Calculated properties

* tetragonal Co4FeV3 (I4/mmm, #139): MACE-MPA-0 (machine-learned potential) shear modulus (Hill average) 58.55 GPa, Young's modulus (Hill average) 157.6 GPa, highest zone-centre vibration of the computed cell 273.2 cm⁻¹, Poisson's ratio (Hill average) 0.346, longitudinal speed of sound in a polycrystal 5.553 km/s, transverse speed of sound in a polycrystal 2.693 km/s
* LiNbO3-type MgO3Ti, (0001) biaxial strain, ε = +1%: HLE16 hole mass (harmonic mean over directions) 2.870 m_e
* hexagonal GaRuU (P-62m, #189), +2.25% strain applied along the [0001] axis: PBEsol lattice constant a 6.615 Å, lattice constant c 4.155 Å, density 12.94 g/cm³, mean distance to the nearest neighbour 2.668 Å, shortest distance from Ga to its first shell of neighbours 2.593 Å, longest distance from Ga to its first shell of neighbours 3.209 Å [measured: unstrained GaRuU (P-62m): a = 7.115 Å]
* orthorhombic CaIrLaZn (Amm2, #38), -1.5% strain applied along the [001] axis: HSE06 volume 24.8 Å³ per atom
* cubic K2SiF6 (Fm-3m): PBEsol calculated smallest direct gap 7.464 eV [measured: optical gap 9.6 eV (powder, 7.3 K, exciton peak in synchrotron VUV luminescence excitation spectrum)]
* orthorhombic Ba2Rh2Zn (Immm, #71): PET-MAD-S 1.6 (machine-learned potential) energy of formation -0.37 eV per atom
* monoclinic CoPSe (P21/c, #14), (100) biaxial strain, ε = +2.4%: PBEsol mean in-plane stress, positive in tension 8.147 GPa
* orthorhombic CrSbZr (Pnma, #62): r²SCAN shear modulus (Hill average) 54.18 GPa, Young's modulus (Hill average) 139.1 GPa, largest spin moment on one atom 3.441 μB, Poisson's ratio (Hill average) 0.284, longitudinal speed of sound in a polycrystal 4.941 km/s, transverse speed of sound in a polycrystal 2.715 km/s